DFT results

At the GGA-PBE level, YCoAl9 (space group P6_3/mmc, hexagonal) shows a lattice parameter a of 7.476 Å and a lattice parameter c of 7.940 Å. According to GGA-PBE, ordered LaCl1.5Br1.5 (space group Pm, monoclinic) (remark: doubtful) has a hole effective mass (harmonic mean over directions) of 1.078 mₑ. At the GGA-PBEsol level, MgCdNF (space group P3m1, trigonal) (+3% biaxial strain parallel to (0001), zero out-of-plane strain) (remark: without LO-TO splitting) shows a highest optical phonon frequency at Γ of 545 1/cm. At the GGA-PBEsol level, Pt3PdSi4 (space group Pm, monoclinic) ((010) biaxial strain, ε = +2%) shows an atomic volume of 15.0 Å3/atom. At the GGA-PBEsol level, TiNiSi2 (space group P4/mmm, tetragonal) shows a lattice parameter a of 3.771 Å, a lattice parameter c of 3.497 Å, a crystallographic density Dx of 5.434 g/cm^3 and an average nearest-neighbour interatomic distance of 2.571 Å. According to MS2, ordered Mg0.4Zn0.6O (space group R3m, rhombohedral) has a calculated Eg of 1.26 eV. When Mg0.4Zn0.6O (alloy, wurtzite, P63mc) is measured, the optical gap is 4.35 eV (film, 298 K, direct-gap plot, excitonic edge, barrier layer, optical transmittance). At the GGA-PBEsol level, Pb2HfNbO6 (space group P4/mmm, tetragonal) (uniaxially strained by -1% along [001]) shows an average strain perpendicular to the loading direction of 0.257 %. According to MACE-MPA-0 (machine-learned potential), ScGaO3 (space group C2/m, monoclinic) has an atomic volume of 12.1 Å3/atom. According to GGA-PBE, B32 LiGa has an atomic volume of 15.3 Å3/atom. Measurements on it find a volume of 14.54 Å³/atom (diffraction). According to GGA-PBEsol, Mg2Hg2TeSe3 (space group R3m, rhombohedral) (remark: without LO-TO splitting) has a highest optical phonon frequency at Γ of 302 1/cm. At the PET-OMat-S (machine-learned potential) level, YbMg2Sb2 (space group P-3m1) (-1.5% biaxial strain in the (0001) plane) (remark: doubtful: it relaxed to a cell whose proportions differ from the given one's by over 8%; without LO-TO splitting) shows a highest optical phonon frequency at Γ of 232 1/cm. At the r²SCAN level, Pt (space group Fm-3m) shows an electronic DOS g(EF) of 1.972 states/eV per atom and an average Fermi velocity of 4.047 10⁵ m/s. According to r²SCAN, Ga3AlP3Sb (space group Pmm2) has a crystallographic density Dx of 4.206 g/cm^3, an average nearest-neighbour interatomic distance of 2.414 Å, a lattice parameter a of 3.981 Å, a cell length b of 3.983 Å, a lattice parameter c of 11.23 Å and a ⟨dNN⟩ (P site, 4-fold coordination) of 2.391 Å. At the revPBE level, chalcopyrite magnesium silicon nitride (+1% strain along the [001] axis, no transverse cell relaxation) (remark: doubtful: the differences between the cells may be largely numerical noise or rounding) shows a me* of 0.42 mₑ. According to vdW-DF-C09, orthorhombic CaCl2 (space group Pnnm) has a lowest zone-center optical phonon frequency (negative if imaginary) of 57.86 1/cm. According to r²SCAN, a nanosheet of ordered Hf0.8Ti0.2Se2 (+2% equibiaxial in-plane strain) has an IP of 6.01 eV.